Computed values

The (010) surface of Ca2Pt2GaSn3 in Cm (10.9 Å film) was studied in optPBE-vdW, where its electronic density of states near the Fermi level (within about 0.2 eV) equals 0.378 states/eV per atom. Within GGA-PBEsol, a (001)-oriented orthorhombic NiIr₂ surface in Immm (film 11.7 angstroms in thickness) is found to have an electronic density of states near the Fermi level (within about 0.2 eV) of 1.498 states/eV per atom. a (010)-oriented monoclinic Al₂CoSi₂ surface in C2/m (film 3.7 angstroms in thickness) was studied in vdW-DF3-opt1, where its electronic density of states near the Fermi level (within about 0.2 eV) equals 0.611 states/eV per atom. Within r²SCAN, a (101)-oriented tetragonal Al₄Ir₅Mo surface in P4/mmm (film 5.7 angstroms in thickness) is found to have an electronic density of states near the Fermi level (within about 0.2 eV) of 0.487 states/eV per atom. Within r2SCAN+SOC, the (110) surface of HfZr5In4 in P4/mmm (6.6 Å film) is found to have an electronic density of states near the Fermi level (within about 0.2 eV) of 1.116 states/eV per atom. Within r²SCAN, a (10-10)-oriented hexagonal Cu₃LaGe₂ surface in P6₃/mmc (film 10.6 angstroms in thickness) is found to have an electronic density of states near the Fermi level (within about 0.2 eV) of 0.515 states/eV per atom. rhombohedral SbSe₂ in R-3m was studied in r2SCAN+rVV10, where its electronic density of states near the Fermi level (within about 0.2 eV) equals 0.615 states/eV per atom. A thin (010)-oriented layer of In₂ZnBa₅ (~7 Å thick, indexed on the ordered crystal's axes, outermost Ba replaced by Sr) was studied in r²SCAN, where its electronic density of states near the Fermi level (within about 0.2 eV) equals 0.722 states/eV per atom. orthorhombic Pd₂MgCa₂ in Immm was studied in GGA-PBEsol, where its electronic density of states near the Fermi level (within about 0.2 eV) equals 0.423 states/eV per atom. A 2D sheet of trigonal RhAg₂Br₆ in P-31m (1L) was studied in GGA-PBEsol, where its electronic density of states near the Fermi level (within about 0.2 eV) equals 1.212 states/eV per atom. β-cobalt was studied in GGA-PBEsol, where its electronic density of states near the Fermi level (within about 0.2 eV) equals 1.143 states/eV per atom, its average electron speed at the Fermi level equals 3.740 10⁵ m/s, its spin polarisation of the electronic states near the Fermi level equals -74.04 % and its largest local spin magnetic moment μ_spin equals 1.618 μB. In the lab, Co (cubic close-packed (fcc), nanocrystalline, Fm-3m) shows an ordered moment of 1.8 μB (film, 21.6 nm, for Co, 300 K, SQUID magnetometry). A thin (001)-oriented layer of Ga₂La₃Ge₄ (~8 Å thick, indexed on the ordered crystal's axes, outermost Ga replaced by In) was studied in HSE, where its electronic density of states near the Fermi level (within about 0.2 eV) equals 0.407 states/eV per atom.